ZnBeSe2 (I-42d), +3% shear strain between [110] and [001] / TASK / calculated lowest direct bandgap 3.951 eV
AsMgPSi (Cc, #9) / MACE-MPA-0+D3(BJ) (machine-learned potential) / ΔHf -0.35 eV/atom
Ta2Ru3 (Fmmm) / optB88-vdW / DOS within ~0.4 eV of EF 0.703 states/eV per atom
AlCu (Pm-3m, #221), +2.4% biaxial strain in the (001) plane / PET-OMat-S (machine-learned potential) / min. optical phonon freq. at Γ (imag. as negative) 240.5 cm^-1
AlIrMnTa (F-43m, #216) / LDA / volume 13.6 A^3/atom
ordered Mg0.25Hg0.25Zn0.5S (P-4m2, #115) / HISS / min. optical phonon freq. at Γ (imag. as negative) 40.63 cm^-1
BiCl6CsCu2 (R-3, #148), -1% uniaxial strain along [0001] / r2SCAN / volume 33.2 A^3/atom
B3KS5 (P1, #1), +1.2% uniaxial strain along [010] / DD-PBE0 / calculated energy band gap 4.42 eV
Cs2AcLaSeS3 (Pm) / r2SCAN / ΔHf -2.17 eV/atom
As2AuLaZn (P3m1, #156) / WC / DOS within ~0.2 eV of EF 0.067 states/eV per atom
BaMg2Cu2 (I4/mmm) / MN15-L / DOS within ~0.2 eV of EF 0.596 states/eV per atom
chalcopyrite P2SnZn, -1.5% uniaxial strain along [110] / r2SCAN / volume 22.4 A^3/atom
hexagonal Al2O4Sr (P6322, #182), on the lattice of BaAl2O4 / MS2 / calculated lowest direct bandgap 3.880 eV; vs lab value: unstrained Al2O4Sr (P21): optical gap = 6.5 eV (onset of fundamental absorption in VUV spectra)
PtPdCu6 (P4/mmm) / MACE-MPA-0 (machine-learned potential) / volume 12.9 A^3/atom
YTaGe (P4/nmm) / HSE06 (remark: without LO-TO splitting) / highest optical phonon frequency at Γ 213 cm^-1
BaCdCu2O4 (Cmmm) / HSE06 / calculated energy band gap 0.00 eV
MnCoZn4 (P4/mmm), -3% uniaxial strain along [100] / HSE06 / magnetization M 0.96 Bohr magnetons per atom
LaLiSTe (R-3m, #166) / LDA / calculated lowest direct bandgap 2.321 eV
GeRhY2 (Amm2, #38), on the lattice of Y2AuGe / r2SCAN / min. optical phonon freq. at Γ (imag. as negative) 74.25 cm^-1
ordered BeHg0.5Zn0.5Te2 (P3m1, #156) / PET-OMat-S+D3(BJ) (machine-learned potential) (remark: without LO-TO splitting) / highest optical phonon frequency at Γ 492 cm^-1
F (R-3m, #166), at 2 GPa / SevenNet-l3i5+D3(BJ) (machine-learned potential) (remark: doubtful: it relaxed to a cell whose proportions differ from the given one's by over 8%) / volume 11.0 A^3/atom
InLu2OSc (P4/mmm, #123) / MACE-MPA-0 (machine-learned potential) / min. optical phonon freq. at Γ (imag. as negative) 71.86 cm^-1
Br4Cu2LiTl (I222, #23) / HSEsol / calculated energy band gap 3.58 eV
CaInSe2 (P4/mmm, #123) / r2SCAN / C13 36.48 GPa / C33 81.97 GPa / C44 17.11 GPa / ν (Hill average) 0.313 / polycrystalline P-wave velocity 4.111 km/s / aggregate shear-wave velocity VS 2.143 km/s
Pb2Fe2OS2F2 (I4/mmm), -2% biaxial strain in the (001) plane / PBEsol (remark: without LO-TO splitting) / highest optical phonon frequency at Γ 601 cm^-1
MoPtRuW (Ama2, #40) / rev-vdW-DF2 / DOS within ~0.2 eV of EF 0.706 states/eV per atom
Ca2MnN2 (C2/m, #12) / B1WC / calculated energy band gap 1.15 eV
BIn3Sb4 (I-42m, #121) / PBEsol / ΔHf 0.11 eV/atom
Ba2SSe2 (Cmc21, #36) / r2SCAN / average high-frequency dielectric constant 6.011 / n∞ (orientational average) 2.452
Pb2SSe (P-4m2) / PBEsol / ΔHf -0.29 eV/atom
NiSi4Ti (R-3m, #166), -0.75% uniaxial strain along [11-20] / LDA / DOS within ~0.2 eV of EF 0.357 states/eV per atom / strain energy per atom 0.419 meV/atom / σ (uniaxial, tension positive) -1.280 GPa
V2TaNbN4 (P3m1) / r2SCAN / volume 11.7 A^3/atom